First-principles data

We ran DFT-PBEsol on PdAu2In (P4/mmm) and found that its volume is 17 Å³ per atom. When Ca<sub>3</sub>Cd<sub>2</sub>Sb<sub>4</sub> (calcium cadmium antimonide) (C2/m, monoclinic) is calculated with HISS, the volume is 29 Å³ per atom. We ran vdW-DF3-opt2 on AlZnAsSe (R3m, rhombohedral) and found that its volume is 23 Å³ per atom. When Al<sub>5</sub>P<sub>2</sub>As<sub>3</sub> (I-4m2, tetragonal) (+2% biaxial strain in the (110) plane) is calculated with GFN1-xTB (tight binding), the volume is 22 Å³ per atom. We ran r2SCAN+D3(BJ) on Sr<sub>2</sub>ScBiO<sub>6</sub> (strontium scandium bismuth oxide) (I4/m, tetragonal) and found that its volume is 14 Å³ per atom. When TaCu2 (Fmmm) is calculated with DFT (LDA), the volume is 13 Å³ per atom. Measurements on AlBiCl6 (P21/c) find a volume of 29.79 Å³/atom (diffraction). We ran SevenNet-0+D3(BJ) (machine-learned potential) on AlBiCl<sub>6</sub> (aluminum bismuth chloride) (P312, trigonal) and found that its volume is 28 Å³ per atom. We ran DFT-HSE06 on BaCaCd2Ag2 (P-3m1) and found that its volume is 29 Å³ per atom. We ran DFT-PBEsol on RbMgAuS<sub>2</sub> (rubidium magnesium gold sulfide) (Cmme, orthorhombic) and found that its volume is 25 Å³ per atom. When Cu<sub>2</sub>La<sub>6</sub>SiGeSe<sub>14</sub> (P3, trigonal) (-3.6% uniaxial strain along [1-100]) is calculated with PET-MAD-S 1.6 (machine-learned potential), the volume is 25 Å³ per atom. When the Pd-Ag compound Pd<sub>5</sub>Ag<sub>3</sub> (Cmmm, orthorhombic) (+1.6% uniaxial strain along [010]) is calculated with DFT-r2SCAN, the volume is 16 Å³ per atom. We ran GFN1-xTB (tight binding) on InAl<sub>4</sub>P<sub>5</sub> (indium aluminum phosphide) (R3m, rhombohedral) (+1% biaxial strain in the (0001) plane) and found that its volume is 23 Å³ per atom. When the Mg-Pd-Al compound Mg<sub>2</sub>Pd<sub>2</sub>Al (Immm, orthorhombic) is calculated with DFT-r2SCAN, the volume is 17 Å³ per atom. We ran DFT (LDA) on the Mg-Nb-Cu compound MgNbCu<sub>4</sub> (F-43m, cubic) and found that its volume is 13 Å³ per atom. We ran WC on the Mg-W-Au compound Mg<sub>2</sub>WAu<sub>3</sub> (P4/mmm, tetragonal) and found that its volume is 17 Å³ per atom. When VAgBaNaSe<sub>4</sub> (I-4, tetragonal) is calculated with DFT-HSE06, the volume is 28 Å³ per atom.